First-principles data

Within r²SCAN+rVV10, a neutral Te vacancy (site 1 of 4) in MoSeTe (space group Cm) (24-atom cell, from the pure elements) is found to have a formation energy of 2.39 eV.

Within PBE, Ta2Si (space group Fm-3m) is found to have a density of states within about 0.4 eV of the Fermi level of 0.673 states/eV per atom.

the 2H-AlP(10-10) surface (16.8 Å thick) was studied in PET-OMat-S (machine-learned potential), where its surface energy equals 0.79 J/m2.

ordered PbS0.8Se0.2 (space group C2/m) was studied in PBE (remark: without LO-TO splitting), where its highest zone-center phonon equals 210 cm-1.

A (0001) film of La3Y (about 9 Å thick, with Ca for the outermost La) was studied in PBE, where its mean distance to the nearest neighbour equals 3.546 Å, its height between the outermost atoms equals 6.165 Å and its distance from a replaced site to the nearest atom of the rest of the film equals 3.697 Å.

The (10-10) surface of InGa5P3As3 (space group P31m) (12.0 Å film) was studied in HSE06@PBE, where its electron affinity equals 3.66 eV.

Ge-IV was studied in PBEsol, where its density equals 5.750 g/cm³, its mean distance to the nearest neighbour equals 2.456 Å, its lattice constant a equals 6.949 Å and its mean distance from Ge to its 4 nearest neighbours equals 2.488 Å. In the lab, Ge (Ia-3) shows a density of 5846 kg/m³ (δ, cubic, metastable, decompressed from high pressure) and a = 6.932 Å.

A free-standing 2D crystal of NbGaS2Se2 (space group Pm) (1 monolayer) was studied in PET-OMAD-S+D3(BJ) (machine-learned potential), where its formation energy equals -0.52 eV/atom.

Within PBEsol, the neutral Ga(Te) defect (next to 3 Ga) in a sheet of ordered Ga0.5Al0.5Te (biaxial strain ε∥ = -0.8%, cell size 36 atoms, pure-element references) is found to have a formation energy of 2.15 eV.

BP (space group P6_3/mmc) was studied in rVV10, where its lattice constant a equals 3.219 Å, its lattice constant c equals 7.401 Å, its density equals 2.090 g/cm³, its mean distance to the nearest neighbour equals 1.858 Å and its mean spacing of the layers equals 3.701 Å. As measured, BP (cubic, F-43m) has a density of 2.9 g/cm³ (298 K).

Within PBE, the (100) surface of Zn5S4Te (space group I-4m2) (4.0 Å film) is found to have an ionization potential of 5.09 eV.

A neutral Al vacancy (site 1 of 4) in Al4Te2SeS (space group P3m1) (32-atom cell) was studied in r²SCAN+D3(BJ) (remark: doubtful: the moment doesn't fit the electron count, so bands are partly filled on this k-mesh), where its theoretical widest gap near the Fermi level equals 0.905 eV and its theoretical gap between filled and empty levels equals 0.000 eV.

A free-standing 2D crystal of molybdite (MoO3) (2-layer-thick film) was studied in r2SCAN, where its ionization potential equals 8.81 eV. In the lab, MoO3 (Pnma) shows an ionisation energy of 9.5 eV.

Within r2SCAN, BaPbZr2O6 (space group P4/mmm) (remark: doubtful) is found to have a formation energy of -3.13 eV/atom.

Within r2SCAN, the AlRe2B2(1 1 0) surface (space group Cmmm) (11.7 Å thick) is found to have a surface energy of 2.98 J/m2.

Within LDA, a slab model of the (010) surface of TiSi (thickness ~8 Å, Hf replacing the outermost Ti atoms) is found to have a density of states within about 0.2 eV of the Fermi level of 0.624 states/eV per atom.